DFT results

compound  symmetry  case  method  remark  mean atomic volume [Å^3/atom]  expt.
LaPd₂Al  No. 194  -  r2SCAN  -  20.8  -
Al₂BiSbTe₄  No. 10  at 3 GPa  TM  -  25.4  -
L12 Ni₃Sn  -  -  r²SCAN+rVV10  -  12.4  volume = 13.03 Å³/atom (diffraction)
silicon phosphide  No. 164  (0001) in-plane biaxial strain of -1%  r²SCAN+D3(BJ)  -  20.2  unstrained SiP (Cmc21): volume = 20.64 Å³/atom (293 K, diffraction)
ordered MgScMo₀.₅W₀.₅O₄  No. 12  ε_[010] = -0.75%, uniaxial  r2SCAN  not the ground state  11.6  -
KCoO2  P4/nmm  -2% biaxial strain in the (001) plane  PET-OMat-S (machine-learned potential)  not the ground state  14.6  unstrained KCoO2 (P4/nmm): volume = 14.36 Å³/atom (diffraction)
MgSn4Se5  C2/m  -  r2SCAN  -  26.3  -
Rb₂CuAgZn₂Se₄  No. 12  ε_[100] = -1.6%, uniaxial  MACE-MPA-0+D3(BJ) (machine-learned potential)  -  26.2  -